DFT results

C7H8N4Te (P21) by r2SCAN+D3(BJ) => directional harmonic mean hole mass ⟨1/mh*⟩⁻¹ 4.683 m_0
antimonyl bromide (No. 129) by OFR2 => directional harmonic mean hole mass ⟨1/mh*⟩⁻¹ 0.806 m_0
Br5ClGeRb2 (No. 107), biaxially strained by +0.8% in the (001) plane by r2SCAN meta-GGA (remark: doubtful) => directional harmonic mean hole mass ⟨1/mh*⟩⁻¹ 1.200 m_0
tungsten(IV) selenide (No. 187), under 2 GPa by HSE06+D3 (remark: doubtful) => directional harmonic mean hole mass ⟨1/mh*⟩⁻¹ 0.950 m_0; vs measured: WSe2 (1H monolayer, P63/mmc): hole mass 0.4 m_e (monolayer, doped, scanning SET compressibility)
Br2ClHRb4 (No. 10) by r2SCAN-L (remark: doubtful) => directional harmonic mean hole mass ⟨1/mh*⟩⁻¹ 4.935 m_0
SrAl2ZrO6 (R32) by LAK (remark: doubtful) => directional harmonic mean hole mass ⟨1/mh*⟩⁻¹ 1.787 m_0
HfN4Zn2Zr (No. 10) by HISS+SOC (remark: doubtful) => directional harmonic mean hole mass ⟨1/mh*⟩⁻¹ 0.557 m_0
C22Cl14 (No. 12) by PBEsol+D3(BJ) => directional harmonic mean hole mass ⟨1/mh*⟩⁻¹ 1.022 m_0
cesium bromodichloride (No. 194), biaxially strained by +3% in the (0001) plane by HSE06 hybrid DFT (remark: doubtful) => directional harmonic mean hole mass ⟨1/mh*⟩⁻¹ 2.492 m_0
CsMg2NaP2 (No. 99) by r2SCAN meta-GGA => directional harmonic mean hole mass ⟨1/mh*⟩⁻¹ 0.744 m_0
Pt4Sb4Zr3 (No. 121) by HISS (remark: doubtful) => directional harmonic mean hole mass ⟨1/mh*⟩⁻¹ 0.494 m_0
palmierite-type K2Mo2O8Pb by DFT (PBEsol) => directional harmonic mean hole mass ⟨1/mh*⟩⁻¹ 0.981 m_0
BrN3O3Ru (No. 186), with the lattice vectors of FeN3O3Br by HSE06+D3 (remark: doubtful) => directional harmonic mean hole mass ⟨1/mh*⟩⁻¹ 2.266 m_0
Ac2Br2SeTe (No. 164) by TASK => directional harmonic mean hole mass ⟨1/mh*⟩⁻¹ 0.428 m_0
Hf2MoO10W (No. 6), ε_biax = +1% in the (001) plane, all other strains zero by r2SCAN meta-GGA (remark: doubtful) => directional harmonic mean hole mass ⟨1/mh*⟩⁻¹ 2.867 m_0
monochlorogermane (No. 36), with the lattice vectors of SiH3Cl by r2SCAN+D3(BJ) (remark: doubtful) => directional harmonic mean hole mass ⟨1/mh*⟩⁻¹ 1.416 m_0
zinc carbodiimide (No. 194) by DFT (PBEsol) (remark: doubtful) => directional harmonic mean hole mass ⟨1/mh*⟩⁻¹ 1.115 m_0
BNT (No. 12) by DFT (PBEsol) (remark: doubtful) => directional harmonic mean hole mass ⟨1/mh*⟩⁻¹ 1.439 m_0
indium(II) selenide, freestanding sheet, uniaxial strain of +1.6% parallel to the shortest primitive vector by r2SCAN meta-GGA (remark: doubtful) => directional harmonic mean hole mass ⟨1/mh*⟩⁻¹ 4.100 m_0
Cd2MgO6W (No. 14) by r2SCAN meta-GGA => directional harmonic mean hole mass ⟨1/mh*⟩⁻¹ 3.654 m_0, median energy of optical transitions 6.027 eV
Ruddlesden-Popper Ba2ZrO4 (I4/mmm), +4.5% shear strain between [001] and [100] by DFT (PBEsol) (remark: doubtful) => directional harmonic mean hole mass ⟨1/mh*⟩⁻¹ 1.555 m_0
C2H5F6N2Bi (No. 14) by DFT-LDA (remark: doubtful) => directional harmonic mean hole mass ⟨1/mh*⟩⁻¹ 7.964 m_0
GaInSe6Zn3 (No. 146) by DFT (PBEsol) => directional harmonic mean hole mass ⟨1/mh*⟩⁻¹ 0.310 m_0
CaZnO2 (Pmmn) by DFT (PBEsol) (remark: doubtful) => directional harmonic mean hole mass ⟨1/mh*⟩⁻¹ 0.857 m_0